With HSE06, we obtain for a neutral Ag antisite on the Hf site in HfPt6Ag (P4/mmm) (32-atom cell, chemical potentials of the pure elements) (remark: doubtful: it includes the strain energy of another functional's geometry) a formation enthalpy of 5.44 eV.

Calculations on Pt substituting for Au in AuCuIn2Te4 (I-4) (1 out of 5) with r²SCAN yield an energy of substitution of 0.50 eV.

Calculations on a slab model of the (100) surface of Zr2Co2Sn (approximately 11 Å thick, indexed in the ordered unit cell, with Ir on the outermost Co sites) with r²SCAN yield a density of electronic states g(E) within roughly 0.2 eV on either side of the Fermi level of 0.628 states/eV per atom.

Calculations on the (1 1 0) surface of AuO (I4_1/a) (film thickness 12.0 Å) with r²SCAN yield an average nearest-neighbor distance of 2.018 Å, a slab thickness between the outermost nuclei of 10.59 Å and a shortest interatomic contact of 1.955 Å.

With MACE-MPA-0 (machine-learned potential), we obtain for S substituting for N in LaIr2B2N (I4/mmm) (1 out of 5) an energy of substitution of 1.14 eV.

With GAM, we obtain for the (110) surface of LiCdBO3 (P-1) (13.1 Å film) (remark: doubtful: it includes the strain energy of another functional's geometry) a surface energy per unit area of 0.98 J/m².

With N12, we obtain for Ag3PS4 (Pmn2_1) a computed largest gap near E_F of 1.444 eV and a computed HOMO-LUMO gap of 1.444 eV. When Ag3PS4 (Pmn21) is measured, the band gap is 2.43 eV (powder, diffuse reflectance).

Calculations on a neutral vacancy on the Mn sublattice (site 1 of 4) in TiTa3Mn8 (P3m1) (36 atoms per supercell) with PBEsol yield a density of electronic states g(E) within roughly 0.4 eV on either side of the Fermi level of 1.329 states/eV per atom and a maximum site-projected spin moment of 0.000 Bohr magnetons.

With HSE03, we obtain for CaPt3Si (I4mm) a computed band gap E_g of 0.00 eV.

Calculations on α-AgAlO2 with HSE06 yield a lattice parameter a of 2.889 Å and a unit cell dimension c of 18.33 Å. In the lab, AgAlO2 (R-3m) shows a = 2.887, c = 18.316 Å (3-layer polytype, powder XRD).

With WC, we obtain for Au2Cu (Pnma) a volume of 15.5 Å³/atom.

Calculations on the (010) surface of Cs2NiPo2 (Immm) (12.6 Å film) with r²SCAN yield an average nearest-neighbor distance of 3.098 Å, a slab thickness between the outermost nuclei of 11.89 Å and a shortest interatomic contact of 2.653 Å.

With PBEsol, we obtain for the (10-10) surface of CrGe (P6/mmm) (10.0 Å film) a density of electronic states g(E) within roughly 0.2 eV on either side of the Fermi level of 0.740 states/eV per atom.

Calculations on Si substituting for As in Al4N2PAs (P3m1) (1 in 4) with r²SCAN+SOC yield an energy of substitution of 1.53 eV.

Calculations on a neutral Al antisite on the Ni site in NiCu2Al (I-4m2) (32 atoms per supercell) with r²SCAN yield a density of electronic states g(E) within roughly 0.4 eV on either side of the Fermi level of 0.385 states/eV per atom.

Calculations on the (100) surface of LaYO2Te (I4mm) (4.0 Å film) with PBEsol yield an ionisation energy of 3.85 eV.

Calculations on the (0 0 1) surface of CdGeO3 (C2/c) (film thickness 5.3 Å) with LDA yield an ionisation energy of 6.33 eV.

Calculations on Sr4Ca2SnGeTe8 (C2/m) with r²SCAN yield an E_f of -1.49 eV per atom.

Calculations on the (001) surface of Ni6Cu5Al (Immm) (16.0 Å film) with HSE06 yield a density of electronic states g(E) within roughly 0.2 eV on either side of the Fermi level of 0.413 states/eV per atom.

Calculations on Ga substituting for Tl in YbPdTl (P31m) (1 out of 9) with r²SCAN+SOC yield a density of electronic states g(E) within roughly 0.4 eV on either side of the Fermi level of 3.324 states/eV per atom.

With r²SCAN, we obtain for In substituting for Mg in MgYCuP2 (P3m1) (1 out of 9) a lattice parameter a of 4.009 Å, a unit cell dimension c of 6.903 Å, a ⟨d_NN⟩ (dopant site, 4-fold coordination) of 2.550 Å and an atomic volume change ΔΩ/Ω_0 of 1.643 %.

Calculations on In substituting for Zn in YRu2Zn2C (P4/mmm) (25% In doping) with r²SCAN yield a lattice parameter a of 4.089 Å, a unit cell dimension c of 5.605 Å, a ⟨d_NN⟩ (dopant site, 5-fold coordination) of 2.614 Å and an atomic volume change ΔΩ/Ω_0 of 4.403 %.

With optB88-vdW, we obtain for the (11-20) surface of Ba2SrZn2Ga2 (R-3m) (film thickness 4.5 Å) (remark: doubtful: it includes the strain energy of another functional's geometry) a surface energy per unit area of 0.60 J/m².

Calculations on CaYAuSn (F-43m) with PBEsol yield a Poisson's ratio from the Hill-averaged bulk and shear moduli of 0.301.